First-principles data

When Ce<sub>3</sub>Pd<sub>3</sub>Bi<sub>4</sub> intermetallic [I-43d] is calculated with DFT-LDA, the lattice constant a is 9.813 Å. In experiments on it, a = 10.052 Å (X-ray diffraction). When LiCu3TiS4 [P-43m] is calculated with revPBE+D3, the lattice constant a is 5.353 Å. When it is measured, a = 5.506 Å (single crystal, 293 K, single-crystal X-ray diffraction). When samarium oxide [C2/m] is calculated with optB86b-vdW, the lattice constant a is 14.205 Å, the lattice constant b is 3.614 Å, the lattice constant c is 8.856 Å and the cell angle β is 99.84 degrees. In the lab, it shows a = 14.16, b = 3.621, c = 8.84 Å (powder X-ray diffraction, on the paper's own axes). We ran AM05 on columbite calcium metaniobate and found that its lattice constant a is 14.977 Å, its lattice constant b is 5.825 Å and its lattice constant c is 5.197 Å. When it is measured, a = 14.981, b = 5.749, c = 5.224 Å (powder, X-ray diffraction, on the paper's own axes). We ran HSE06+D3 on Cs<sub>2</sub>Cd<sub>3</sub>Te<sub>4</sub> (cesium cadmium telluride) [Ibam] and found that its lattice constant a is 6.628 Å, its lattice constant b is 12.918 Å and its lattice constant c is 15.203 Å. As measured, it has a = 6.667, b = 13.01, c = 15.39 Å (diffraction, on the paper's own axes). We ran DFT-LDA on rock-salt thorium mononitride [Fm-3m] and found that its lattice constant a is 5.098 Å. Experiment gives ThN (Fm-3m) a = 5.159 Å (fcc). We ran DFT-LDA on rubidium hexafluorozirconate [P-3m1] and found that its lattice constant a is 5.951 Å and its lattice constant c is 4.594 Å. When it is measured, a = 6.16, c = 4.82 Å (X-ray diffraction). When Rb2AgVS4 [Fddd] is calculated with PBE0, the lattice constant a is 5.855 Å, the lattice constant b is 13.583 Å and the lattice constant c is 23.476 Å. When it is measured, a = 5.82, b = 13.359, c = 23.184 Å (diffraction, on the paper's own axes). We ran RPBE on B20 chromium monosilicide and found that its lattice constant a is 4.627 Å. In experiments on CrSi (P213), a = 4.62 Å (B20 (FeSi type)). We ran revPBE on CaI2 [P-3m1] (remark: it relaxed far from the starting structure) and found that its lattice constant a is 4.634 Å and its lattice constant c is 9.402 Å. In the lab, it shows a = 4.48 Å (CdI2 type). When Sm2Ti2O5S2 [I4/mmm] is calculated with r²SCAN+D3, the lattice constant a is 3.806 Å and the lattice constant c is 23.019 Å. Measurements on it find a = 3.819, c = 22.964 Å (diffraction). When spinel zinc manganite is calculated with HSE06+D3, the lattice constant a is 5.675 Å and the lattice constant c is 9.213 Å. As measured, it has a = 8.087 Å (tetragonally distorted spinel, 298 K, face-centred pseudo-cubic cell). When sinoite (disilicon dinitride oxide) is calculated with vdW-DF3-opt2, the lattice constant a is 8.923 Å, the lattice constant b is 5.501 Å and the lattice constant c is 4.869 Å. Experimentally, it has a = 8.891, b = 5.478, c = 4.83 Å (diffraction, on the paper's own axes). When EuZnGeS<sub>4</sub> [Fddd] is calculated with PBE0, the lattice constant a is 12.242 Å, the lattice constant b is 20.715 Å and the lattice constant c is 20.770 Å. Measurements on it find a = 12.234, b = 20.398, c = 20.682 Å (296 K, diffraction, on the paper's own axes). When cubic gallium nitride is calculated with revTPSS, the lattice constant a is 4.528 Å. Experimentally, it has a = 4.52 Å (3C, 298 K). When EuAuSb (europium gold antimonide) [P6<sub>3</sub>/mmc] is calculated with PBE0, the lattice constant a is 4.706 Å and the lattice constant c is 8.619 Å. As measured, it has a = 4.669, c = 8.486 Å (Ni2In type, powder, X-ray diffraction).